Calculated properties

With r2SCAN, we obtain for orthorhombic HfO₂ (hafnium(IV) oxide) (space group Pca2₁) a volume per atom of 11.1 Å3/atom. Measurements on HfO2 (P21/c) find a volume of 11.53 Å³/atom (diffraction). Calculations on orthorhombic B₃NP₂ (space group Imm2) with PBEsol yield a calculated Eg^dir of 0.901 eV. Calculations on monoclinic BiSbTe₅ (space group Cm) (under uniaxial strain of -3% in the [010] direction, other dimensions fixed) with DD-r2SCANH yield a calculated Eg^dir of 0.902 eV. With rVV10, we obtain for monoclinic WZrS₄ (space group P2/m) an electronic DOS in a window of about ±0.2 eV centered on the Fermi energy of 0.571 states/eV per atom, a GH of 29.94 GPa, a VRH Young's modulus of 73.60 GPa and a Poisson's ratio νH in the Hill approximation of 0.229. With r2SCAN+rVV10, we obtain for rhombohedral Pb₂As₂STe₄ (space group R3m) a D_calc of 6.871 g/cc, an average nearest-neighbor distance of 2.874 Å, a length of lattice vector a of 4.155 Å, a cell parameter along the c axis of 53.68 Å and a ⟨dNN⟩ (As site, 6-fold coordination) of 2.929 Å. Calculations on tetragonal InPd₇ (space group I4/mmm) with vdW-DF-C09 (remark: doubtful: it includes the strain energy of another functional's geometry) yield an E_form of -0.23 eV atom⁻¹. With PBEsol, we obtain for HfTiN2O (space group I4mm) (-0.8% biaxial strain in the (110) plane) a volume per atom of 15.3 Å3/atom. Calculations on CaZnGe (space group P4/nmm) with vdW-DF-cx yield an E_form of -0.55 eV atom⁻¹. With r2SCAN+rVV10, we obtain for SrLaAuSTe2 (space group Cmcm) (+1.6% biaxial strain in the (001) plane) a volume per atom of 29.5 Å3/atom. Calculations on orthorhombic Pb₃Ge₅ (space group Pmm2) with r2SCAN yield a volume per atom of 29.4 Å3/atom. Calculations on hexagonal Zn₅Pd (space group P6̄2m) with r2SCAN yield a basal-plane resistivity due to electron-phonon scattering at room temperature of 7.296 μΩ-cm, a phonon-limited resistivity along the c axis at room temperature of 5.578 μΩ-cm, an electron-phonon coupling strength λ of 0.354 and an electronic mean free path at room temperature of 14.13 nm. Calculations on tetragonal CdPt₃ (space group P4/mmm) (at the lattice parameters of Pt₃Au) with BEEF-vdW yield an electronic DOS in a window of about ±0.2 eV centered on the Fermi energy of 1.169 states/eV per atom and an avg. Fermi velocity vF of 3.396 10⁵ m/s. With LDA, we obtain for orthorhombic ordered Si₀.₅Ge₀.₁₂₅Sn₀.₃₇₅ (space group Amm2) an E_form of 0.13 eV atom⁻¹. With SevenNet-l3i5 (machine-learned potential), we obtain for monoclinic Hg₃K₆O (space group C2/m) a volume per atom of 39.8 Å3/atom. With PBEsol+DMFT, we obtain for HfCoZnIn (space group Imm2) a maximum dynamically screened moment of a d shell in the paramagnetic state of 0.286 Bohr magnetons, a highest instantaneous on-site magnetic moment of the d electrons of 1.440 Bohr magnetons and a quasiparticle mass enhancement factor m*/mb of 1.556. With r2SCAN, we obtain for triclinic HfPbSe₃ (space group P1̄) (remark: without LO-TO splitting) a maximum zone-center phonon frequency (no LO-TO splitting) of 218 cm^-1. With r2SCAN, we obtain for Cd2Be2S3Se (space group Amm2) (at 2.5 GPa) a maximum first-shell bond length around sulfur of 2.148 Å and a ΔV/V0 of -3.208 %. With r2SCAN+rVV10, we obtain for OsTlOCl4 (space group C2/m) (+1% biaxial strain in the (100) plane) a volume per atom of 21.7 Å3/atom. Calculations on trigonal CdScCsBr₆ (space group P312) with PBEsol yield a static εr of 7.8. With PET-MAD-S 1.6 (machine-learned potential), we obtain for rhombohedral Sr₂RbO₆At (space group R3̄) a K0 of 47 GPa. Calculations on monoclinic SnLi₂MgSe₃Te (space group Cm) with r2SCAN yield a volume per atom of 27.2 Å3/atom. Calculations on orthorhombic Li₅NBr₂ (space group Immm) (P = 4 GPa) with PBEsol yield a volume per atom of 15.0 Å3/atom. Calculations on tetragonal FeBa₂O₂F₂ (space group I4/mmm) with r2SCAN-L yield a calculated bandgap energy of 0.00 eV. Calculations on orthorhombic GaAuZr₂ (space group Cmmm) with r2SCAN+rVV10 yield an electronic DOS in a window of about ±0.2 eV centered on the Fermi energy of 0.720 states/eV per atom and an avg. Fermi velocity vF of 4.632 10⁵ m/s. With PET-OMat-S (machine-learned potential), we obtain for tetragonal Ag₂CdI₄ (silver tetraiodocadmate) (space group I4̄2m) (under biaxial strain of +1.2% in the (100) plane) an elastic strain energy of 0.395 meV/atom and an average in-plane normal stress (+ tensile, − compressive) of 0.139 GPa. With PBEsol, we obtain for La2Ag3NiAl2 (space group P3m1) (on the lattice of La2Pd3NiAl2) a ρ(300 K) of 45.2 μΩ-cm. Calculations on triclinic RbAsCl₃F (space group P1) with r2SCAN0 yield a calculated Eg^dir of 5.795 eV. Calculations on KSr2Nb3O10 (space group P4/mmm) with r2SCAN yield an E_form of -3.05 eV atom⁻¹. Calculations on TiSi4TaC6 (space group P3m1) (+2.4% biaxial strain in the (10-10) plane) with r2SCAN yield a volume per atom of 11.9 Å3/atom. With HSE06, we obtain for orthorhombic Sn₂HfGeO₈ (space group Pmmm) a calculated Eg^dir of 3.104 eV. Calculations on Sn5GeSi3C3 (space group Cm) (+2% biaxial strain in the (010) plane) with r2SCAN yield a volume per atom of 21.2 Å3/atom. Calculations on CdZn3Se3Te (space group P3m1) (+1.5% uniaxial strain along [11-20]) with optPBE-vdW (remark: without LO-TO splitting) yield a maximum zone-center phonon frequency (no LO-TO splitting) of 211 cm^-1.